Simulation summary

formula  space group  system  functional  remark  result  expt.
Nb2Mo5  I4/mmm  -  SevenNet-l3i5 (machine-learned potential)  -  elastic constant C44 28.54 GPa; Poisson's ratio (Hill average) 0.421; longitudinal speed of sound in a polycrystal 5.305 km/s; transverse speed of sound in a polycrystal 1.958 km/s; elastic Debye temperature 259.8 K  -
HfTe  P4/nmm  +3.6% biaxial strain in the (001) plane, other dimensions held  rSCAN  -  density of states within about 0.2 eV of the Fermi level 0.602 states/eV per atom  -
C14H8S2  P2_1/c  -  SCC-DFTB+LJ (tight binding)  -  calculated band gap 2.55 eV  optical gap 3.25 eV (powder, absorption edge in diffuse reflectance)
SiBi3O7  C2221  -  DFT (PBEsol)  -  calculated band gap 0.00 eV  -
HfVCo2B6  C2/m  -  MACE-MPA-0 (machine-learned potential)  -  lowest optical phonon at the zone centre (negative if imaginary) 118.0 cm⁻¹  -
Bi4S3Te3  Cm  -1.5% biaxial strain in the (0001) plane  r2SCAN+D3(BJ)  -  hole mass (harmonic mean over directions) 1.007 m_e; energy relative to the unstrained cell 3.804 meV/atom; mean in-plane stress, positive in tension -1.352 GPa  -
Cs3VTe4  I-43m  -  DFT (PBEsol)  -  energy of formation -0.71 eV/atom  -
Rb3KZn2Pb2  Pm  -  PET-OMAD-S (machine-learned potential)  -  lowest optical phonon at the zone centre (negative if imaginary) 33.03 cm⁻¹  -
Gd3SbO3  C2/m  -  HISS  not the ground state  net moment 3.00 μB/atom  -
Ti6InGaN2  P4/mmm  -  TPSS  doubtful: the average over energy may be far from the value at the Fermi level itself, and can even change the other way  density of states within about 0.2 eV of the Fermi level 0.948 states/eV per atom  -
Mg4Sn3  Immm  +1.8% shear strain between [100] and [010]  TASK  -  density of states within about 0.2 eV of the Fermi level 0.320 states/eV per atom  -
MnO4  P2/m  spins alternating (100) planes  r2SCAN+D3(BJ)  -  net moment 0.00 μB/atom  -